First-principles data

r²SCAN run on tetragonal MnW4Nb5 (P4/mmm) finished: permittivity at 633 nm (ε1) = -4.2, permittivity at 633 nm (ε2) = 22
r²SCAN run on LaScHfIr2 (I-4m2) finished: field gradient Vzz (La) = 4.95 ×10²¹ V/m², field gradient's asymmetry (La) = 0.00, quadrupole coupling size (La) = 24.6 MHz, highest NQR line (La) = 5.28 MHz, field gradient Vzz (Sc) = 2.50 ×10²¹ V/m², field gradient's asymmetry (Sc) = 0.00
r²SCAN+rVV10 run on trigonal Al3H7S (P3m1) finished: calculated least direct gap = 4.21 eV
r²SCAN+U run on BaCa2CoF8 (P2/m) finished: volume = 14.2 Å³/atom
r²SCAN run on orthorhombic AlCu2Y6 (Immm) finished: formation energy = -0.22 eV/atom
r²SCAN run on monoclinic RbH5P2O8 (C2/c) finished: mean Bader basin volume (Rb) = 28.3 Å³, mean Bader basin volume (H) = 1.3 Å³, mean Bader basin volume (P) = 2.9 Å³, mean Bader basin volume (O) = 18.0 Å³
HSE06 run on monoclinic Mg3PN (P21/m) finished: calculated band gap = 2.34 eV
r²SCAN run on triclinic Sr2B2O5 (P-1) finished: elastic constant (C24) = 1.0 GPa, elastic constant (C25) = 3.0 GPa, elastic constant (C26) = -33.4 GPa, elastic constant (C34) = 16.0 GPa, elastic constant (C35) = 15.3 GPa, elastic constant (C36) = -5.4 GPa
r²SCAN run on monoclinic PaLi2NaS4 (P2/m) finished: mean Bader basin volume (Na) = 8.5 Å³, mean Bader basin volume (Li) = 4.0 Å³, mean Bader basin volume (Pa) = 18.6 Å³, mean Bader basin volume (S) = 32.1 Å³
r²SCAN run on tetragonal Pd3IrY2Ge4 (P4mm) finished: electrons per atom (filled shells, Ge 4s) = 1.4, band centre from the Fermi level (filled shells, Ge 4s) = -9.34 eV, electrons per atom (filled shells, Ge 4p) = 2.9, band centre from the Fermi level (filled shells, Ge 4p) = -3.65 eV
r²SCAN+rVV10 run on rhombohedral PaRb8O6 (R-3) finished: states at the Fermi level per eV per atom of its element (Pa 6d) = 0.004, states at the Fermi level per eV per atom of its element (Pa 5f) = 0.012, states at the Fermi level per eV per atom of its element (O 2p) = 0.016
r²SCAN run on tetragonal Cd2TlCs2F7 (I4/mmm) finished: electron mass (in the ab plane) = 0.62 m_e, electron mass (along c) = 0.59 m_e
r²SCAN+rVV10 run on monoclinic C6H6N6O3 (P21/m) finished: distance to the next valence band = 0.37 eV
r²SCAN+rVV10 run on Fr2PoBr6 (Fm-3m) finished: electron effective mass = 0.46 m_e
r²SCAN run on tetragonal CdHf (P4/nmm) finished: states at the Fermi level = 0.50 per eV per atom
r²SCAN run on trigonal Al2Cu4Ti3 (P-3m1) finished: elastic constant (C11) = 250 GPa, elastic constant (C12) = 99.0 GPa, elastic constant (C13) = 67.7 GPa, elastic constant (C33) = 288 GPa, elastic constant (C44) = 53.6 GPa, elastic constant (C14) = -28.9 GPa
r²SCAN run on tetragonal ZnCrHf2 (P4/mmm) finished: states at the Fermi level per eV per atom of its element (Hf 5d) = 0.68, states at the Fermi level per eV per atom of its element (Cr 3d) = 0.95, states at the Fermi level per eV per atom of its element (Zn 3d) = 0.017
HSE06 run on sulvanite Cu3VS4 (P-43m) finished: calculated least direct gap = 2.38 eV, calculated band gap with spin-orbit coupling = 2.01 eV [measured: band gap = 1.3 eV (infrared absorption edge)]
HSE06 run on YAuSe2 (Pmn21) finished: calculated band gap = 1.83 eV
r²SCAN run on Ca2Ni7InP3 (I-4m2) finished: shear modulus = 55.8 GPa, Young's modulus = 147 GPa, Poisson ratio = 0.32, density = 6.28 g/cm³, hydrostatic bulk modulus = 137 GPa, universal anisotropy index = 0.59
r²SCAN run on NdAuSb (P63/mmc) finished: field gradient Vzz (Sb) = -11.3 ×10²¹ V/m², field gradient's asymmetry (Sb) = 0.00, quadrupole coupling size (Sb) = 148 MHz, highest NQR line (Sb) = 44.5 MHz
r²SCAN run on tetragonal BiZnPt5 (P4/mmm) finished: electrons per atom (filled shells, Pt 5d) = 9.1, band centre from the Fermi level (filled shells, Pt 5d) = -3.14 eV, electrons per atom (filled shells, Zn 3d) = 10, band centre from the Fermi level (filled shells, Zn 3d) = -7.15 eV, electrons per atom (filled shells, Bi 6s) = 1.7, band centre from the Fermi level (filled shells, Bi 6s) = -11.57 eV
r²SCAN run on orthorhombic EuCe2RaO6 (Pmc21) finished: states at the Fermi level per eV per atom of its element (Ra 6d) = 0.022, states at the Fermi level per eV per atom of its element (Ce 5d) = 0.014, states at the Fermi level per eV per atom of its element (Ce 4f) = 3.56, states at the Fermi level per eV per atom of its element (Eu 5d) = 0.036, states at the Fermi level per eV per atom of its element (Eu 4f) = 3.63, states at the Fermi level per eV per atom of its element (O 2p) = 0.009
HSE06 run on trigonal CrLiRb2Cl6 (P-3m1) finished: calculated band gap = 4.12 eV